Calculated properties

Pt₆Sc₂B (space group Fm3̄m) / vdW-DF3-opt1 / mean atomic volume 15.1 Å3/atom
Si₂H₂Cl₄ (space group P2₁/c) / r2SCAN+D3(BJ) / mean atomic volume 23.0 Å3/atom
Y3Co4As4 (space group Immm) / vdW-DF3-opt2 / density of states within about 0.4 eV of the Fermi energy 0.729 states/eV per atom
hexagonal Be₃N₂, +3% biaxial strain parallel to (0001) / hybrid DFT (HSE06) / mean atomic volume 7.1 Å3/atom [measured: unstrained Be3N2 (Ia-3): volume 6.75 Å³/atom (diffraction)]
GeSiC₂ (space group P3m1) / optB88-vdW / density of states within about 0.4 eV of the Fermi energy 0.161 states/eV per atom
Ag₈Ta (space group I4/mmm), 2 GPa / DFT (r2SCAN) / unit-cell parameter a 10.38 Å / lattice constant c 2.876 Å / ρ 11.19 g/cm3 / average nearest-neighbor distance ⟨d_NN⟩ 2.829 Å / minimum first-shell coordination distance d_min of Ag 2.816 Å / d_max from Ag to its first coordination shell 2.876 Å
Sr₂CdPBi (space group Cmc2₁) / AM05 (remark: doubtful: the gap is so narrow that the bands may be inverted) / directional harmonic mean hole mass ⟨1/m_h*⟩⁻¹ 0.085 m0
Ni12AlP3 (space group P4/mmm), +1.6% biaxial strain in the (100) plane / PET-MAD-S 1.6 (machine-learned potential) / mean atomic volume 10.5 Å3/atom
Cu₂Co₂MoNb₃ (space group P4mm) / DFT (PBEsol) / lowest Γ-point phonon frequency excluding acoustic modes (imaginary reported as negative) -60.87 cm^-1
SnAgY (space group P6₃mc) / BLYP / density of states within about 0.2 eV of the Fermi energy 0.166 states/eV per atom
In₅MnYb (space group P4/mmm) / r2SCAN+SOC (remark: 4f moments left out) / net spin moment 0.50 μ_B/atom
PtSn₃S₃Se₅ (space group P3m1) / hybrid DFT (HSE06) / theoretical E_gap 0.93 eV
Ag (space group Fm-3m), -0.75% biaxial strain in the (111) plane / DFT (r2SCAN) (remark: doubtful: the k-mesh, or the interpolation on it, may be too coarse) / strain energy 1.006 meV per atom / direction-averaged in-plane stress σ_ip (positive for tension) -1.416 GPa
Li3NbO4 (space group I4/mmm) / DFT (PBEsol) / unit-cell parameter a 4.097 Å / lattice constant c 8.436 Å / ρ 4.168 g/cm3 / average nearest-neighbor distance ⟨d_NN⟩ 2.000 Å
Pb₂Zn₂KRb₃ (space group Pm) / DFT (PBEsol) / theoretical E_gap 0.23 eV
wurtzite ZnS, initialized in the wurtzite phase / Stillinger-Weber (force field) / total energy with respect to the P3m1 structure 0.00 meV per atom
PbMoO4 (space group I41/amd) / DFT (r2SCAN) / C13 50.19 GPa / C33 145.3 GPa / C44 15.69 GPa / isotropic Poisson ratio (VRH) 0.385 / longitudinal sound velocity v_l (polycrystalline) 3.973 km/s / polycrystalline transverse sound velocity 1.721 km/s [measured: PbMoO4 (I41/a): Poisson's ratio 0.348 (298 K, Hill average from single-crystal elastic constants, ultrasonic pulse), longitudinal speed of sound 3.74 km/s, transverse speed of sound 1.899 km/s (298 K, Hill average from single-crystal elastic constants, ultrasonic pulse)]
GeF4 (space group C2/c), +3% biaxial strain in the (010) plane / GAM / theoretical smallest direct gap 5.962 eV
FeNiAl2 (space group P4/mmm) / HSE12s / mean atomic volume 11.4 Å3/atom
CuNi₂Zr₃ (space group P4/mmm) / SevenNet-0 (machine-learned potential) / C44 21.33 GPa / isotropic Poisson ratio (VRH) 0.449 / longitudinal sound velocity v_l (polycrystalline) 4.191 km/s / polycrystalline transverse sound velocity 1.271 km/s / elastic-constant Debye temperature T_D 168.3 K
In₃Cd₂ZnTi (space group C2/m) / DFT (r2SCAN) / mean atomic volume 22.0 Å3/atom
TiZr₃S₈ (space group R3̄m), 4 GPa / r2SCAN0 / theoretical E_gap 1.65 eV
Ga₂Mn₂Si (space group P3̄m1) / DFT (PBEsol) / mean atomic volume 13.8 Å3/atom
K₂CsAsO₄ (space group I4̄2m), uniaxial strain ε = -0.5% along [110] / hybrid DFT (HSE06) / mean atomic volume 20.6 Å3/atom
Sn₃Ge₂C₇ (space group P3m1) / hybrid DFT (HSE06) / density of states within about 0.4 eV of the Fermi energy 0.033 states/eV per atom
Sn₃Mg₄ (space group Immm), 0.5 GPa / DFT (r2SCAN) / mean atomic volume 23.1 Å3/atom
Ga₃Co₄Ge (space group P4/mmm) / PET-OMat-S (machine-learned potential) / formation energy from the elements -0.21 eV/atom
C (space group Ia-3) / DFT (PBEsol) / total energy with respect to the C2/m structure 506.8 meV per atom
Zn₂Pb₅Se₂Te₅ (space group R3m), fixed Pb₅Cd₂Se₂Te₅ cell / DFT (r2SCAN) / average nearest-neighbor distance ⟨d_NN⟩ 2.956 Å / average distance from the Zn site to its 6 nearest neighbors 3.014 Å
Ti₂Al₂O₇ (space group C2/c), 6 GPa / rigid-ion Morse (force field) / mean atomic volume 11.2 Å3/atom
Ag₂LiMg₃ (space group P4/mmm) / DFT (r2SCAN) / unit-cell parameter a 3.366 Å / lattice constant c 9.731 Å / ρ 4.451 g/cm3 / average nearest-neighbor distance ⟨d_NN⟩ 2.865 Å
SnHf₄S₃Se₇ (space group P3m1) / HSE06+D3 / unit-cell parameter a 3.711 Å / lattice constant c 31.30 Å / ρ 6.588 g/cm3 / average nearest-neighbor distance ⟨d_NN⟩ 2.617 Å / minimum first-shell coordination distance d_min of S 2.541 Å / d_max from S to its first coordination shell 2.579 Å